Calculated properties

With DFT-HSE06, we obtain for the (11-20) surface plane of trigonal In2NP (space group P3m1, no. 156) (3.9 Å slab) an electron affinity of 3.50 eV.
Calculations on an ultrathin sheet of orthorhombic germanium monosulfide (space group Pnma, no. 62) (3L) with DFT (LDA) yield an electron affinity of 3.86 eV. In the lab, GeS (Pnma) shows an electron affinity of 4.11 eV (photoemission ionisation energy minus band gap).
With DFT-r2SCAN, we obtain for the (100) surface plane of orthorhombic TiWO5 (space group Pmn21, no. 31) (7.6 Å slab) an electron affinity of 4.69 eV.
Calculations on the (11-20) surface plane of hexagonal PbFCl (space group P63/mmc, no. 194) (8.5 Å slab) with DFT-PBE yield an electron affinity of 3.00 eV.
With HSE06@PBE, we obtain for the (11-20) surface of α-LiAlO2 (space group R-3m) (7.1 Å film) an electron affinity of 2.11 eV.
Calculations on the (100) surface plane of tetragonal YSc2InN4 (space group I-4m2, no. 119) (6.9 Å slab) with PW91 yield an electron affinity of 2.61 eV.
With DFT-PBEsol, we obtain for the (110) surface plane of tetragonal silicon disulfide (space group I-42d, no. 122) (8.0 Å slab) an electron affinity of 4.43 eV.
With DFT-PBE, we obtain for an ultrathin sheet of Al5InSe4S2 (remark: doubtful) an electron affinity of 3.69 eV.
Calculations on the point defect V_Sn[0] (site 2 of 2) in a sheet of Sn3PbO4 (cell size N_atoms = 32) with DFT-PBEsol (remark: doubtful) yield an electron affinity of 4.30 eV.
Calculations on the (001) surface plane of cubic magnesium oxide (MgO) (space group Fm-3m, no. 225) (6.3 Å slab) with DFT-r2SCAN yield an electron affinity of 1.30 eV. In the lab, MgO (rocksalt, Fm-3m) shows an electron affinity of 0.85 eV (300 K).
Calculations on the (11-20) surface plane of rhombohedral B4N2AsP (space group R3m, no. 160) (7.4 Å slab) with BLYP yield an electron affinity of 4.23 eV.
Calculations on the (010) surface of Ge2NPO (space group Cc) (6.2 Å film) with HSE06@PBE yield an electron affinity of 4.02 eV.